Computed values

intermetallic Sr3Bi2(11-20) slab (space group P-3m1, no. 164), 5.6 Å film / HSE06 / calculated band gap 0.8 eV
SrZnIn2Sn (space group I4mm) / HSE06 / calculated band gap 0.0 eV
Sc3Ru2Ir (space group P-3m1), (10-10) surface, 11.7 Å film / vdW-DF / calculated band gap 0.0 eV
nickel silicide Ni2Si (space group P-62m, no. 189), (10-10) surface, 22.1 Å film / PBEsol / calculated band gap 0.0 eV [experiment: bulk Ni2Si (Pnma): band gap = 0 eV (metallic, no gap)]
manganese rhodium boride Mn2Rh6B (space group Fm-3m, no. 225), (111) surface, 13.4 Å film / PBEsol / calculated band gap 0.0 eV
intermetallic Au4Cu2Zn3(001) slab (space group C2/m, no. 12), 17.7 Å film / HSE06 / calculated band gap 0.0 eV
Cs2UI2Br4 (space group I4/mmm, no. 139) / HSE06 (remark: doubtful) / calculated band gap 0.0 eV
hafnium gallium phosphide Hf6GaP2 (space group P-62m, no. 189), (10-10) surface, 12.3 Å film / HISS / calculated band gap 0.0 eV
Sc3RhGaAl2Sn2(010) slab (space group Amm2, no. 38), 12.0 Å film / PBEsol / calculated band gap 0.0 eV
Ni2GaP, (010) film, about 8 Å thick (on the ordered crystal's own axes), with Sb for the outermost P / HISS+SOC / calculated band gap 0.0 eV
MgPb3S2Se2 (space group R-3m), (10-10) surface, 5.9 Å film / MS1 / calculated band gap 1.0 eV
Lu2Si2O7(010) slab (space group P21/c, no. 14), 15.9 Å film / PBEsol / calculated band gap 4.1 eV [experiment: bulk Lu2Si2O7 (C2/m): optical gap = 7.15 eV (10 K, exciton peak in synchrotron VUV luminescence excitation)]